## chalcopyrite copper indium diselenide(110) [No. 122], 8.3 Å thick
HSE06+D3(BJ)-ATM results
ionization energy: 5.67 eV
expt.: CuInSe2 (I-42d): ionisation energy = 5.65 eV (single crystal, (011) face, photoelectron spectroscopy)

## W3Mo [R-3m], (0001) surface, 3.7 Å film
PBEsol results
remark: doubtful: it includes the strain energy of another functional's geometry
surface energy: 3.68 J/m2

## GeS, Pb substituting for Ge in a sheet, 1 in 16
HSE06@PBE results
remark: doubtful
electron affinity: 3.11 eV

## Bi2Te2S [R-3m], sheet, 2 layers
LDA results
electron affinity: 4.84 eV

## VMo3S8 [No. 6]
PET-MAD-S 1.6 (machine-learned potential) results
remark: doubtful: it includes the strain energy of another functional's geometry
formation energy: -0.83 eV/atom

## CuPt-ordered In0.5Ga0.5P [No. 160], substitutional tin impurity at the indium site (Sn_In), site fraction 1/7
PBEsol results
lattice constant a: 4.006 Å
lattice constant c: 19.75 Å
mean distance from the doped site to its 4 nearest neighbours: 2.521 Å
change in volume per atom: 0.754 %

## NiAs-type RhBi(10-10) [No. 194], 14.5 Å thick
PBE results
density of states within about 0.2 eV of the Fermi level: 0.654 states/eV per atom

## pyrargyrite Ag3SbS3 [R3c], neutral Sb vacancy, 28-atom cell
PBEsol results
remark: doubtful
net spin moment of the cell: 0.282 μB
largest spin moment on one atom: 0.029 μB

## zinc-blende ZnTe
rev-vdW-DF2 results
volume: 29.5 Å³/atom
expt.: volume = 28.22 Å³/atom (diffraction)

## ordered W0.5Mo0.5SSe [No. 6]
r²SCAN+D3(BJ) results
hole mass (harmonic mean over directions): 0.809 m_e

## AlGa2As3 [Cmc21]
r2SCAN results
hole mass (harmonic mean over directions): 0.213 m_e

## InGaAlP3(010) [No. 8], 3.9 Å thick
HSE06@PBE results
ionization energy: 6.17 eV

## wurtzite gallium arsenide, neutral arsenic vacancy (V_As), 36 atoms/cell
PBEsol results
mean outward shift of the defect site's first shell of neighbours: -0.196 Å
largest shift of a host atom: 0.379 Å

## silver(II) fluoride (AgF2) [No. 14], 2D sheet, 1-layer
PET-MAD-S 1.6 (machine-learned potential) results
remark: doubtful: it includes the strain energy of another functional's geometry
formation energy: -1.19 eV/atom

## Cu3AgBr4 [No. 215]
PBEsol results
hole mass (harmonic mean over directions): 0.359 m_e
shear modulus (Hill average): 8.53 GPa
Young's modulus (Hill average): 24.20 GPa
highest zone-centre vibration of the computed cell: 169.4 cm⁻¹
energy of mixing from AgBr and CuBr in the F-43m structure: 8.799 meV/atom
Poisson's ratio (Hill average): 0.418

## Zr2As3Se [No. 99], neutral zirconium vacancy (V_Zr) (next to 8 As and 1 Se), 24 atoms/cell
SCAN results
density of states within about 0.4 eV of the Fermi level: 0.312 states/eV per atom

## antifluorite potassium sulfide(111), 12.9 Å thick
HSEsol results
ionization energy: 3.92 eV

## TiTa3Al2C2 [P3m1], B substituting for C (next to 6 Ta), 1 in 8
MACE-MPA-0 (machine-learned potential) results
substitution energy: 0.43 eV

## ordered Hf0.25Zr0.75N [No. 47]
r2SCAN results
formation energy: -1.99 eV/atom

## InGaSbBi(11-20) [No. 160], 4.5 Å thick
PBEsol results
calculated smallest direct gap: 1.151 eV

## γ-aluminum hydride(010), 7.3 Å thick
HSE03 results
remark: doubtful: the cells may differ in a second way, such as a distortion that only some of them made, so their differences needn't come from the stated change
calculated smallest direct gap: 3.639 eV
expt.: bulk AlH3 (R-3c): optical gap = 3.72 eV (powder, UV-vis diffuse reflectance absorption edge)

## NiCo2SiGe [P3m1]
PBEsol results
formation energy: -0.36 eV/atom

## GaSn, film with its surfaces parallel to the (100) planes, ~11 Å thick, outermost Sn replaced by Pb
PBE results
work function: 3.91 eV

## HfSnGeSi3N8 [No. 6]
PBEsol results
calculated band gap: 1.97 eV

## TaSiC2 [No. 156], substitutional vanadium impurity at the tantalum site (site 2 of 2), 25% V doping
PBEsol results
lattice constant a: 3.175 Å
lattice constant c: 10.78 Å
mean distance from the doped site to its 4 nearest neighbours: 1.945 Å
change in volume per atom: -2.979 %

## MoGeSi(110) [No. 107], 6.8 Å thick
LDA results
surface energy: 2.24 J/m2

## InGaO3 [No. 148]
HSE06@PBE results
calculated band gap: 3.54 eV
expt.: InGaO3 (β-Ga2O3 type, C2/m): band gap = 3.3 eV (approximate)

## ordered Al0.4Ga0.6As0.6Sb0.4 [No. 160]
MACE-MPA-0 (machine-learned potential) results
elastic constant C44: 24.00 GPa
highest zone-centre vibration of the computed cell: 335.0 cm⁻¹
energy of mixing from Ga5As3Sb2 and Al5As3Sb2 in the R3m structure: -2.867 meV/atom

## CoCu2 [I4/mmm], (001) surface, 22.5 Å film
RPBE results
work function: 4.36 eV

## α-molybdenum ditelluride, neutral hydrogen at an interstitial site (H_i), 24-site supercell, μ_Te at the Te-rich limit
MS2 results
remark: doubtful: it includes the strain energy of another functional's geometry
formation energy: 0.69 eV

## InGa2As3 [No. 44]
PBE results
volume: 25.8 Å³/atom

## titanium dioxide-II(010) [No. 60], 5.6 Å thick
r2SCAN results
surface energy: 1.09 J/m2
expt.: TiO2 (rutile, P42/mnm): mean surface energy = 2.2 J/m² (calorimetry)